Calculated properties

orthorhombic lanthanum dititanate (space group No. 36), under uniaxial strain of -2.4% in the [010] direction by PBEsol => a 3.915 Å, b-axis length 24.82 Å, cell length c 5.556 Å, crystal density 5.973 g cm⁻³, mean nearest-neighbour distance 1.968 Å, minimum first-shell distance around O 1.783 Å; vs measured: unstrained La2Ti2O7 (monoclinic layered perovskite, P21): density = 5.78 g/cm³ (theoretical density from unit cell)
thortveitite-type YDS, under uniaxial strain of +2% in the [001] direction by r²SCAN => a 6.852 Å, b-axis length 8.917 Å, cell length c 4.830 Å, crystal density 3.979 g cm⁻³, mean nearest-neighbour distance 1.743 Å, minimum first-shell distance around O 1.626 Å; vs measured: Y2Si2O7 (C2/m): a = 6.873, b = 8.97, c = 4.718 Å (298 K, on the paper's own axes); unstrained Y2Si2O7 (keiviite, monoclinic, thortveitite group, C2/m): density = 4.05 g/cm³